HSE06@PBE gives SnCdZn<sub>2</sub>O<sub>4</sub> [Pm] a theoretical bandgap energy of 1.84 eV.

HSE06@PBE gives Mg2Cd3S4Se [Imm2] a theoretical bandgap energy of 1.29 eV.

r²SCAN gives ThCN [C2/m] a theoretical bandgap energy of 1.65 eV.

GGA-PBEsol predicts that GaBP<sub>2</sub> [P3m1] (remark: doubtful: the gap is so narrow that the bands may be crossed or inverted) has a theoretical bandgap energy of 0.02 eV.

GW (G0W0 from PBE) predicts that GeSi<sub>3</sub>O<sub>8</sub> [Immm] (strained +6.75% in shear between [010] and [100]) has a theoretical bandgap energy of 6.52 eV.

HSE06@PBE predicts that C-type Lu<sub>2</sub>Si<sub>2</sub>O<sub>7</sub> has a theoretical bandgap energy of 6.64 eV. As measured, Lu2Si2O7 (C2/m) has an optical gap of 7.15 eV (10 K, exciton peak in synchrotron VUV luminescence excitation).

LDA predicts that Ge<sub>2</sub>As<sub>2</sub>STe<sub>4</sub> [Cm] (lattice fixed to that of Ge<sub>2</sub>Sb<sub>2</sub>STe<sub>4</sub>) (remark: doubtful: the gap is so narrow that the bands may be crossed or inverted) has a theoretical bandgap energy of 0.04 eV.

r²SCAN+rVV10 gives InNbO<sub>4</sub> [I-4m2] (lattice fixed to that of ScNbO<sub>4</sub>) a theoretical bandgap energy of 2.30 eV.

r²SCAN gives Cs3LuBr6 [Fm-3m] a theoretical bandgap energy of 4.76 eV.

revPBE+D3(BJ) predicts that B<sub>7</sub>N<sub>6</sub>P [I-4m2] has a theoretical bandgap energy of 0.00 eV.

HSE06 predicts that a free-standing 2D crystal of HfVSe<sub>2</sub>Te<sub>2</sub> (uniaxial strain ε<sub>xx</sub> = +2%, x ∥ shortest lattice vector) has a theoretical bandgap energy of 0.00 eV.

GW (G0W0 from LDA) gives zinc-blende CdTe [F-43m] a theoretical bandgap energy of 1.16 eV. When it is measured, the band gap is 1.45 eV (bulk).

GW (G0W0 from PBE) gives InGaAlAs3 [P3m1] a theoretical bandgap energy of 0.63 eV.

PBE0 gives TaTi<sub>2</sub>VO<sub>8</sub> [Cm] a theoretical bandgap energy of 2.99 eV.

HSEsol predicts that Si<sub>6</sub>Ge<sub>5</sub>C [Cm] (strained +5.4% in shear between [001] and [010]) has a theoretical bandgap energy of 0.58 eV.

GGA-PBE gives MgGeO3 [R32] (at 2 GPa) a theoretical bandgap energy of 2.84 eV. Experimentally, MgGeO3 (Pbca) at ambient pressure has an optical gap of 5.68 eV (polycrystal, 295 K, diffuse reflectance).

PBE0@PBE gives CsBrF6 [R-3] a theoretical bandgap energy of 6.14 eV.

r²SCAN gives BSb [P4/nmm] a theoretical bandgap energy of 0.00 eV.

SCAN gives CrTi2ZrN4 [P2/m] a theoretical bandgap energy of 0.00 eV.

HSE06 predicts that Ag<sub>2</sub>TaNbO<sub>6</sub> [R3] has a theoretical bandgap energy of 3.41 eV.

LDA predicts that Ba₂LaO₆Ru [R-3, no. 148] has a theoretical bandgap energy of 0.00 eV.

GLLB-SC predicts that a sheet of HfSSe (+0.8% biaxial strain in its plane) has a theoretical bandgap energy of 1.75 eV.

LDA+U predicts that Cd<sub>3</sub>Ge<sub>2</sub>MgO<sub>6</sub> [P4mm] has a theoretical bandgap energy of 0.00 eV.

GGA-PBEsol gives LaYPt<sub>4</sub>Ge<sub>4</sub> [P4mm] (lattice fixed to that of LaYPt<sub>4</sub>Si<sub>4</sub>) a theoretical bandgap energy of 0.00 eV.

GGA-PBEsol predicts that TiPt<sub>3</sub>Si<sub>3</sub>Ge [Pm] (+2% [010] uniaxial strain) has a theoretical bandgap energy of 0.00 eV.

vdW-DF-C09 predicts that In<sub>2</sub>GaSe<sub>4</sub> [P3m1] (lattice fixed to that of In<sub>2</sub>GaS<sub>4</sub>) has a theoretical bandgap energy of 0.00 eV.

r²SCAN gives CrPS<sub>4</sub> [C2/m] (-0.75% (001) biaxial strain) a theoretical bandgap energy of 1.11 eV. In experiments on unstrained CrPS4 (C2/m), the optical gap is 1.4 eV (optical absorption edge).

PBE0 gives Al<sub>3</sub>GaO<sub>6</sub> [R3] a theoretical bandgap energy of 7.13 eV. In the lab, Al3GaO6 (alloy, R-3c) shows a band gap of 7.88 eV (film, XPS energy-loss onset).

HSE06@PBE gives CdHgS<sub>2</sub> [P3m1] (-1% [0001] uniaxial strain) a theoretical bandgap energy of 1.16 eV.

LDA predicts that CuScAsCl [R3m] has a theoretical bandgap energy of 0.00 eV.

GGA-PBE gives TiPd<sub>5</sub> [F-43m] (lattice fixed to that of ZrPd<sub>5</sub>) a theoretical bandgap energy of 0.00 eV.

HSE06 gives CaTiO<sub>3</sub> [P4mm] (lattice fixed to that of PbTiO<sub>3</sub>) a theoretical bandgap energy of 3.96 eV. When unstrained CaTiO3 (perovskite, Pnma) is measured, the band gap is 3.5 eV (approximate).